Compound & Symmetry & Case & Functional & Remark & Result & experiment \\
\hline
Mg2CdZnO4 & P3m1 & -2% biaxial strain in the (11-20) plane & WC & - & volume 13 Å³/atom & - \\
Ta5Ge3 & #140 & - & DFT-r2SCAN & - & density of states within about 0.4 eV of the Fermi level 0.349 states/eV per atom & - \\
Sc2FeSi2 & #12 & - & DFT-PBE & - & volume 16 Å³/atom & - \\
HgSbS2 & #166 & - & DFT-PBE & - & density of states within about 0.2 eV of the Fermi level 0.506 states/eV per atom; mean Fermi velocity 6.155 10⁵ m/s & - \\
potassium iodide (KI) & #225 & at 1.5 GPa & DFT-r2SCAN & - & volume 41 Å³/atom & KI (Fm-3m) at ambient pressure: volume = 44.09 Å³/atom (diffraction) \\
CuAu-ordered Ga2SbAs & P-4m2 & +1% biaxial strain in the (001) plane & DFT-PBE & - & lowest optical phonon at the zone centre (negative if imaginary) 62.36 cm⁻¹ & - \\
Bi2TiAlO6 & Fm-3m & - & WC & doubtful & density of states within about 0.2 eV of the Fermi level 0.312 states/eV per atom & - \\
Al & Fmmm & - & revPBE & - & density of states within about 0.4 eV of the Fermi level 0.393 states/eV per atom & - \\
PtAg2Ir3 & #99 & - & DFT-PBE & - & density of states at the Fermi level 0.720 states/eV per atom & - \\
ditungsten nitride (W2N) & #164 & on the lattice of Ta2N & DFT-PBEsol & - & density of states within about 0.2 eV of the Fermi level 0.793 states/eV per atom; mean Fermi velocity 5.590 10⁵ m/s & - \\
layered perovskite potassium tetrafluoromanganate(II) & - & - & DFT-HSE06 & - & magnetic moment 0.0 μB/atom & - \\
CsMn2P2 & #139 & - & DFT (LDA) & - & magnetic moment 0.7 μB/atom & - \\
rock salt aluminum nitride & - & +2% uniaxial strain along [111], other dimensions held & DFT-PBEsol & - & theoretical band gap 4.1 eV & unstrained AlN (hexagonal, P63mc): band gap = 6.0 eV \\
InGa5As3Sb3 & P3m1 & - & DFT-r2SCAN & - & theoretical band gap 0.0 eV & - \\
Lu2In3Al3 & Pmm2 & - & WC & - & formation energy -0.4 eV/atom & - \\
CoCu3 & #225 & - & EAM (force field) & - & lowest optical phonon at the zone centre (negative if imaginary) 185.1 cm⁻¹ & - \\
manganese(II) selenide (MnSe) & #194 & - & DFT-r2SCAN & - & shear modulus (Hill average) 31.54 GPa; Young's modulus (Hill average) 81.72 GPa; largest spin moment on one atom 4.320 μB; Poisson's ratio (Hill average) 0.295; longitudinal speed of sound in a polycrystal 4.390 km/s & - \\
Sr2PdO3 & #71 & -1% uniaxial strain along [001] & DFT-r2SCAN & - & longest distance from O to its first shell of neighbours 2.041 Å; mean transverse strain 0.247 % & - \\
Cs2MoCdF6 & #225 & - & MACE-MPA-0 (machine-learned potential) & - & longitudinal speed of sound in a polycrystal 2.197 km/s; transverse speed of sound in a polycrystal 0.922 km/s; elastic Debye temperature 112.8 K & - \\
WPt3 & #139 & - & PET-OMat-S (machine-learned potential) & - & lowest optical phonon at the zone centre (negative if imaginary) 99.46 cm⁻¹ & - \\
Ga3AlO6 & Cm & - & DFT-PBEsol & - & lattice constant a 12.15 Å; lattice constant b 3.007 Å; lattice constant c 5.777 Å; density 5.386 g/cm³; mean distance to the nearest neighbour 1.858 Å; β of the conventional cell 104.0 ° & - \\
laffittite (AgHgAsS3) & - & +0.8% biaxial strain in the (010) plane & DFT-r2SCAN & - & theoretical smallest direct gap 1.617 eV & unstrained AgHgAsS3 (Cc): optical gap = 1.9 eV (at an unstated temperature) \\
PbReS2Se2 & #156 & at 3 GPa & DFT (LDA) & - & theoretical band gap 0.0 eV & - \\
AgNaBr2 & #166 & - & PET-MAD-S 1.6 (machine-learned potential) & - & formation energy -1.2 eV/atom & - \\